DFT-r2SCAN run on CrNiPt2 [Pmmm, orthorhombic] finished: net magnetic moment = 0.0 μB per atom
DFT-r2SCAN run on Y2Ti2O7 [Cmc2_1, orthorhombic] finished: shear modulus = 49.1 GPa, Young's modulus = 133 GPa, Poisson ratio = 0.36, density = 4.93 g/cm³, hydrostatic bulk modulus = 151 GPa, universal anisotropy index = 2.4 [measured: Y2Ti2O7 (Fd-3m): bulk modulus = 204 GPa (high-pressure X-ray diffraction); Y2Ti2O7 (pyrochlore, Fd-3m): density = 5.03 g/cm³ (directly measured density)]
DFT-r2SCAN run on La2MgNbO6 [R-3, rhombohedral] finished: elastic constant (C11) = 292 GPa, elastic constant (C12) = 130 GPa, elastic constant (C13) = 88.9 GPa, elastic constant (C33) = 251 GPa, elastic constant (C44) = 56.2 GPa, elastic constant (C14) = 1.2 GPa
r²SCAN+rVV10 run on Na2AgSnBr5 [Cmc2_1, orthorhombic] finished: mean Bader charge (Na) = 0.89 e, mean Bader charge (Ag) = 0.48 e, mean Bader charge (Sn) = 1.16 e, mean Bader charge (Br) = -0.69 e